First-principles data

At the GGA-PBEsol level, RuSe2 [Pa-3] (at 4.5 GPa) shows a G$_{Hill}$ of 108.3 GPa, a modulus of elasticity (Hill average) of 271.4 GPa, an elastic tensor component C$_{11}$ of 379.9 GPa, an elastic tensor component C$_{12}$ of 84.56 GPa, an elastic tensor component C$_{44}$ of 87.83 GPa and a Poisson's ratio from the Hill-averaged bulk and shear moduli of 0.253.
According to r²SCAN, vacancy-ordered double perovskite Cs2PtCl6 [Fm-3m] has a G$_{Hill}$ of 7.23 GPa, a modulus of elasticity (Hill average) of 18.25 GPa, an elastic tensor component C$_{11}$ of 20.33 GPa, an elastic tensor component C$_{12}$ of 9.03 GPa and an elastic tensor component C$_{44}$ of 8.52 GPa.
At the GGA-PBEsol level, ordered Zn$_{0.25}$Cd$_{0.75}$Te [No. 215] shows a G$_{Hill}$ of 15.91 GPa, a modulus of elasticity (Hill average) of 42.62 GPa, a maximum phonon frequency at Γ (simulation cell) of 168.9 cm-1, an energy of mixing ΔE$_{mix}$ (reference states: CdTe and ZnTe, both in space group F$\bar{4}$3m) of 6.785 meV atom⁻¹, a Poisson's ratio from the Hill-averaged bulk and shear moduli of 0.339 and a polycrystalline longitudinal sound velocity of 3.355 km/s.
According to GGA-PBEsol, GaBAs$_{2}$ [No. 160] ((0001) in-plane biaxial strain of -0.75%) has a G$_{Hill}$ of 66.12 GPa, a modulus of elasticity (Hill average) of 161.8 GPa, an elastic tensor component C$_{11}$ of 184.3 GPa, an elastic tensor component C$_{12}$ of 49.36 GPa and an elastic tensor component C$_{13}$ of 44.80 GPa.
At the PET-OMAD-S (machine-learned potential) level, Li$_{2}$InGaTe$_{4}$ [No. 82] shows a G$_{Hill}$ of 11.76 GPa, a modulus of elasticity (Hill average) of 30.80 GPa, a maximum phonon frequency at Γ (simulation cell) of 337.9 cm-1, an energy of mixing ΔE$_{mix}$ (reference states: LiGaTe$_{2}$ and LiInTe$_{2}$, both in space group I$\bar{4}$2d) of 1.194 meV atom⁻¹, a Poisson's ratio from the Hill-averaged bulk and shear moduli of 0.309 and a polycrystalline longitudinal sound velocity of 2.988 km/s.
At the PET-OMAD-S (machine-learned potential) level, HfPdPb [No. 216] shows a G$_{Hill}$ of 45.06 GPa, a modulus of elasticity (Hill average) of 119.2 GPa, an elastic tensor component C$_{11}$ of 162.6 GPa, an elastic tensor component C$_{12}$ of 86.45 GPa, an elastic tensor component C$_{44}$ of 50.43 GPa and a Poisson's ratio from the Hill-averaged bulk and shear moduli of 0.322.
As measured, AgI (P63mc) has a shear modulus of 4.39 GPa (wurtzite, 298 K, Hill average of measured single-crystal constants, ultrasonic pulse), a Young's modulus of 12 GPa (β), a C11 of 29.3 GPa (295 K), a C12 of 21.3 GPa (295 K) and a C13 of 19.6 GPa (wurtzite, 298 K). According to GGA-PBEsol, β-AgI [P63mc] has a G$_{Hill}$ of 6.34 GPa, a modulus of elasticity (Hill average) of 17.90 GPa, an elastic tensor component C$_{11}$ of 42.73 GPa, an elastic tensor component C$_{12}$ of 30.89 GPa and an elastic tensor component C$_{13}$ of 28.04 GPa.
When unstrained ZnS (P63mc) is measured, the shear modulus is 33.3 GPa (single crystal), the Young's modulus is 87.3 GPa (single crystal), the C11 is 124 GPa (single crystal, ultrasonic), the C12 is 59 GPa (single crystal, ultrasonic) and the C13 is 50.9 GPa. At the GGA-PBEsol level, wurtzite ZnS [P63mc] (+0.5% uniaxial strain along [0001]) shows a G$_{Hill}$ of 33.98 GPa, a modulus of elasticity (Hill average) of 89.09 GPa, an elastic tensor component C$_{11}$ of 126.5 GPa, an elastic tensor component C$_{12}$ of 59.94 GPa and an elastic tensor component C$_{13}$ of 45.92 GPa.
In the lab, SiO2 (P42/mnm) shows a shear modulus of 220 GPa (ultrasonic sound velocities), a Young's modulus of 536.16 GPa (stishovite, 298 K, isotropic aggregate average from single-crystal elastic constants), a C11 of 453 GPa (stishovite (rutile structure), 298 K), a C12 of 211 GPa (stishovite (rutile structure), 298 K), a C13 of 203 GPa (stishovite (rutile structure), 298 K) and a C33 of 776 GPa (stishovite (rutile structure), 298 K). At the GGA-PBEsol level, rutile-type silica shows a G$_{Hill}$ of 211.5 GPa, a modulus of elasticity (Hill average) of 511.9 GPa, an elastic tensor component C$_{11}$ of 424.9 GPa, an elastic tensor component C$_{12}$ of 200.2 GPa, an elastic tensor component C$_{13}$ of 184.5 GPa and an elastic tensor component C$_{33}$ of 716.3 GPa.
According to GGA-PBEsol, chalcopyrite silver indium sulfide [No. 122] has a G$_{Hill}$ of 16.27 GPa, a modulus of elasticity (Hill average) of 44.93 GPa, an elastic tensor component C$_{11}$ of 75.47 GPa, an elastic tensor component C$_{12}$ of 57.15 GPa and an elastic tensor component C$_{13}$ of 56.77 GPa.
According to PET-OMAD-S (machine-learned potential), Ni3InN [Pm-3m] has a G$_{Hill}$ of 68.69 GPa, a modulus of elasticity (Hill average) of 184.3 GPa, an elastic tensor component C$_{11}$ of 302.3 GPa, an elastic tensor component C$_{12}$ of 139.9 GPa, an elastic tensor component C$_{44}$ of 61.40 GPa and a Poisson's ratio from the Hill-averaged bulk and shear moduli of 0.342.
In experiments on unstrained TlCl (Pm-3m), the shear modulus is 9 GPa and the Young's modulus is 25 GPa. According to r²SCAN, TlCl (thallium chloride) [No. 225] (cell parameters taken from CsCl) has a G$_{Hill}$ of 2.76 GPa, a modulus of elasticity (Hill average) of 6.80 GPa, an elastic tensor component C$_{11}$ of 5.53 GPa, an elastic tensor component C$_{12}$ of 3.58 GPa and an elastic tensor component C$_{44}$ of 5.36 GPa.
Experimentally, GaAs (F-43m) has a shear modulus of 46.6 GPa, a Young's modulus of 116 GPa, a C11 of 121.1 GPa, a C12 of 53.72 GPa (single crystal, 300 K) and a C44 of 59.4 GPa (zinc blende). At the PET-OMAD-S (machine-learned potential) level, zinc-blende GaAs [F-43m] shows a G$_{Hill}$ of 37.47 GPa, a modulus of elasticity (Hill average) of 93.97 GPa, an elastic tensor component C$_{11}$ of 96.98 GPa, an elastic tensor component C$_{12}$ of 46.94 GPa, an elastic tensor component C$_{44}$ of 49.12 GPa and a maximum phonon frequency at Γ (simulation cell) of 255.1 cm-1.
Experiment gives unstrained BP (F-43m) a shear modulus of 136 GPa, a Young's modulus of 324 GPa and a Poisson's ratio of 0.15 (polycrystal, derived from nanoindentation modulus and X-ray bulk modulus). According to GGA-PBEsol, cubic boron phosphide (uniaxial [111] strain of -1%) has a G$_{Hill}$ of 165.9 GPa, a modulus of elasticity (Hill average) of 378.0 GPa, a strain energy E$_{s}$ of 1.732 meV atom⁻¹, a uniaxial tensile stress (negative in compression) of -4.217 GPa and a Poisson's ratio from the Hill-averaged bulk and shear moduli of 0.140.
According to PET-MAD-S 1.6+D3(BJ) (machine-learned potential), ZnGeN$_{2}$ (zinc germanium nitride) [No. 166] has a G$_{Hill}$ of 111.2 GPa, a modulus of elasticity (Hill average) of 286.4 GPa, an elastic tensor component C$_{11}$ of 459.9 GPa, an elastic tensor component C$_{12}$ of 153.4 GPa, an elastic tensor component C$_{13}$ of 90.70 GPa and an elastic tensor component C$_{33}$ of 445.4 GPa.
According to PET-OMAD-S (machine-learned potential), rock-salt yttrium antimonide has a G$_{Hill}$ of 35.49 GPa, a modulus of elasticity (Hill average) of 90.38 GPa, an elastic tensor component C$_{11}$ of 159.7 GPa, an elastic tensor component C$_{12}$ of 19.79 GPa, an elastic tensor component C$_{44}$ of 21.71 GPa and a Poisson's ratio from the Hill-averaged bulk and shear moduli of 0.273.
According to GGA-PBEsol, Sr4Se3O [Pm-3m] has a G$_{Hill}$ of 32.64 GPa, a modulus of elasticity (Hill average) of 80.34 GPa, a maximum phonon frequency at Γ (simulation cell) of 184.4 cm-1, a Poisson's ratio from the Hill-averaged bulk and shear moduli of 0.231, a polycrystalline longitudinal sound velocity of 4.507 km/s and a S-wave velocity of the polycrystalline material of 2.667 km/s.
According to PET-OMAD-S (machine-learned potential), ordered ZnSe$_{0.75}$S$_{0.25}$ [No. 215] has a G$_{Hill}$ of 29.24 GPa, a modulus of elasticity (Hill average) of 76.22 GPa, a maximum phonon frequency at Γ (simulation cell) of 285.1 cm-1, an energy of mixing ΔE$_{mix}$ (reference states: ZnSe and ZnS, both in space group F$\bar{4}$3m) of 6.492 meV atom⁻¹, a Poisson's ratio from the Hill-averaged bulk and shear moduli of 0.303 and a polycrystalline longitudinal sound velocity of 4.501 km/s.
In the lab, MgAg (Pm-3m) shows a C11 of 85 GPa, a C12 of 56 GPa (B2, single crystal, 298 K) and a C44 of 48 GPa (B2, single crystal, 298 K). According to PET-OMAD-S (machine-learned potential), CsCl-type MgAg has a G$_{Hill}$ of 27.13 GPa, a modulus of elasticity (Hill average) of 71.72 GPa, an elastic tensor component C$_{11}$ of 80.30 GPa, an elastic tensor component C$_{12}$ of 60.40 GPa, an elastic tensor component C$_{44}$ of 51.66 GPa and a maximum phonon frequency at Γ (simulation cell) of 254.5 cm-1.
Experimentally, MgSiO3 (R-3) has a shear modulus of 130 GPa (Brillouin scattering), a C11 of 472 GPa (ilmenite, single crystal), a C12 of 153 GPa (single crystal, Brillouin spectroscopy at room conditions) and a C13 of 70 GPa (ilmenite structure, 298 K). Experimentally, MgSiO3 (phase not stated) has a Young's modulus of 90 GPa (ceramic). According to GGA-PBEsol, magnesium metasilicate ilmenite has a G$_{Hill}$ of 125.8 GPa, a modulus of elasticity (Hill average) of 312.5 GPa, an elastic tensor component C$_{11}$ of 438.4 GPa, an elastic tensor component C$_{12}$ of 147.2 GPa and an elastic tensor component C$_{13}$ of 80.20 GPa.
According to PET-OMAD-S (machine-learned potential), K4TeSe [P4/mmm] has a G$_{Hill}$ of 8.03 GPa, a modulus of elasticity (Hill average) of 20.48 GPa, a maximum phonon frequency at Γ (simulation cell) of 144.9 cm-1, an energy of mixing ΔE$_{mix}$ (reference states: K$_{2}$Te and K$_{2}$Se, both in space group Fm$\bar{3}$m) of 6.769 meV atom⁻¹, a Poisson's ratio from the Hill-averaged bulk and shear moduli of 0.275 and a polycrystalline longitudinal sound velocity of 3.222 km/s.
According to GGA-PBEsol, NaInF2 [R-3m] has a G$_{Hill}$ of 19.85 GPa, a modulus of elasticity (Hill average) of 52.53 GPa, an elastic tensor component C$_{11}$ of 58.76 GPa, an elastic tensor component C$_{12}$ of 34.92 GPa, an elastic tensor component C$_{13}$ of 29.89 GPa and an elastic tensor component C$_{33}$ of 178.8 GPa.
According to LDA, B1 calcium selenide has a G$_{Hill}$ of 37.87 GPa, a modulus of elasticity (Hill average) of 93.16 GPa, an elastic tensor component C$_{11}$ of 133.5 GPa, an elastic tensor component C$_{12}$ of 19.57 GPa, an elastic tensor component C$_{44}$ of 28.65 GPa and a maximum phonon frequency at Γ (simulation cell) of 210.4 cm-1.
According to GGA-PBEsol, Ti3InN [Pm-3m] has a G$_{Hill}$ of 33.70 GPa, a modulus of elasticity (Hill average) of 94.72 GPa, an elastic tensor component C$_{11}$ of 192.4 GPa, an elastic tensor component C$_{12}$ of 154.3 GPa, an elastic tensor component C$_{44}$ of 49.43 GPa and a Poisson's ratio from the Hill-averaged bulk and shear moduli of 0.406.